hexagonal In (P63/mmc), Sn substitutional (site 2 of 2), 25% Sn doping | PBEsol | N(E) within ~0.4 eV of EF: 0.478 states/eV per atom
rhombohedral Na3SbSeS3 (R3m), Mo at the Sb position, 1 out of 4 | PBE | computed largest energy gap near the Fermi level: 1.360 eV | computed energy of the lowest unoccupied state relative to the highest occupied state: 0.000 eV
orthorhombic Au2AgSn(001) surface (Cmcm), 9.8 Å thick film | LDA | computed band-gap energy: 0.00 eV
β-Si3N4(0001) surface, 4.4 Å thick film | LDA | electron affinity (EA): 4.92 eV [lab value: Si3N4 (amorphous): electron affinity = 2.1 eV]
α-cristobalite GeO2 (P41212) | MACE-MPA-0+D3(BJ) (machine-learned potential) | V/N: 14.9 A^3/atom [lab value: GeO2 (P42/mnm): volume = 9.26 Å³/atom (diffraction)]
body-centered cubic Ra(110) surface, 10.7 Å thick film | PBEsol | work function Φ: 2.38 eV
orthorhombic Mo2VReS8 (Pmm2), neutral Mo vacancy (site 2 of 2), pure-element reservoirs, 24-atom supercell | SCAN (remark: doubtful: it includes the strain energy of another functional's geometry) | formation enthalpy: 5.65 eV
trigonal PdAgCuIn (P3m1) | PBE | stiffness matrix element C13: 85.39 GPa | stiffness matrix element C33: 173.1 GPa | stiffness matrix element C44: 41.94 GPa | isotropic Poisson ratio (VRH): 0.368 | vL (polycrystal): 3.752 km/s | transverse sound velocity vt of the polycrystalline aggregate: 1.715 km/s
zinc-blende SiGe (F-43m), Bi substituting for Si, 3.7% Bi | PBEsol | computed largest energy gap near the Fermi level: 0.284 eV | computed energy of the lowest unoccupied state relative to the highest occupied state: 0.000 eV [lab value: Si0.5Ge0.5 (alloy, amorphous): optical gap = 1.43 eV (film, hydrogenated a-Si,Ge:H, about 50 at.% Ge, magnetron sputtered, Tauc plot)]
orthorhombic Si2GeO6 (C222) | HSE06@PBE | computed band-gap energy: 6.57 eV
NbV5Sn2 (P-4m2) | PBE | formation energy: -0.06 eV/atom
TaMo2SbN2 (P4mm), (110) surface, 4.4 Å film | PBEsol | work function Φ: 4.16 eV
rock salt SrO | WC | formation energy: -2.83 eV/atom [lab value: formation enthalpy = -589.1 kJ/mol (298 K)]
Ti2NbC3 (Immm) | SevenNet-0 (machine-learned potential) | energy relative to the composition-weighted average of TiC and NbC in their Fm-3m forms: -33.41 meV atom⁻¹
hexagonal WP(11-20) surface (P-6m2), 6.4 Å thick film | PBEsol | surface formation energy: 2.58 J/m^2
rhombohedral Ga2O3(11-20) surface (R-3), 7.6 Å thick film | r2SCAN+D4 | ionization energy: 7.98 eV